Computed values

cubic BaSnO3 (Pm-3m), started as R3m by GW (G0W0 from PBE) -> calculated band gap 2.1 eV [experimental value: band gap 2.95 eV (cubic perovskite, single crystal, optical transmission)]
ZrSi3O8 (Fmm2, #42) by SCAN -> calculated band gap 5.4 eV
GeSi3O8 (C2/m), +2.25% biaxial strain in the (010) plane by GW (G0W0 from PBE) -> calculated band gap 5.9 eV
BaSrTi2O6 (P4/mmm, #123) by HSE03 -> calculated band gap 2.9 eV [experimental value: Ba0.5Sr0.5TiO3 (alloy, Pm-3m): optical gap 3.2 eV (film, spin-coated at 8000 rpm on Si(100), annealed 850 C, reflectance Tauc plot)]
CdInGaSe4 (P222, #16) by HSE06 -> calculated band gap 1.8 eV
TiZr2S6, freestanding sheet by HSE03 -> calculated band gap 1.2 eV
Cd2Zn2S3Se (P3m1, #156), (0001) in-plane biaxial strain of +3%, no out-of-plane cell relaxation by PBE0@PBE -> calculated band gap 2.8 eV
Ba2ZrTiO6 (P4mm, #99), starting from the P4mm structure by PW91 -> calculated band gap 2.3 eV [experimental value: Ba2ZrTiO6 (alloy, Pm-3m): band gap 3.3 eV (diffuse reflectance)]
CdHgS2 (P-4m2, #115), +4.5% shear deformation between [110] and [001] by r2SCAN -> calculated band gap 0.5 eV
PtSe2, freestanding sheet by HSE06 -> calculated band gap 2.0 eV
W2SSeTe2 (P3m1, #156), (0001) in-plane biaxial strain of +3%, no out-of-plane cell relaxation by HSE06@PBE -> calculated band gap 0.6 eV
Ca2In (Pnma), +1% biaxial strain in the (001) plane by PBE+D3(BJ) -> calculated band gap 0.0 eV
Cd3ZnSe4 (P3m1, #156), ε_[11-20] = +4.5%, uniaxial by HSE06 -> calculated band gap 1.6 eV
hexagonal Na3Sb (P6_3/mmc, #194) by r2SCAN -> calculated band gap 1.0 eV [experimental value: band gap 1.1 eV (α)]
HfMoO5 (Pm, #6), ε_[100] = -1.5%, uniaxial by PBE0@PBE -> calculated band gap 2.7 eV
RbPbInP2 (P-4m2) by PBE+D3 -> calculated band gap 0.0 eV
ZrNbN2 (P-6m2), +3.6% uniaxial strain along [11-20] by SCAN -> calculated band gap 0.0 eV
ScSb2S4I (P4/mmm) by LDA -> calculated band gap 0.0 eV
CdZn2O3 (P6_3mc, #186), ε_[0001] = +0.8%, uniaxial by HSE06@PBE -> calculated band gap 1.6 eV
rutile GeO2 (P4_2/mnm, #136) by GW (G0W0 from PBE) -> calculated band gap 3.6 eV [experimental value: band gap 4.68 eV (rutile)]
W2TeO9 (Imma, #74), Imma ordering, 44% unlike pairs by PBEsol -> calculated band gap 1.4 eV
AlGaO3 (R3c, #161) by r2SCANh -> calculated band gap 5.6 eV [experimental value: AlGaO3 (alloy, R-3c): band gap 6.45 eV (film, XPS energy-loss onset)]
K2SnCl6 (P2_1/c, #14) by HSE06@PBE -> calculated band gap 4.2 eV
rocksalt SrTe, -1.2% (111) biaxial strain by PBE0 -> calculated band gap 3.0 eV [experimental value: unstrained SrTe (Fm-3m): smallest direct gap 3.6 eV (optical spectroscopy)]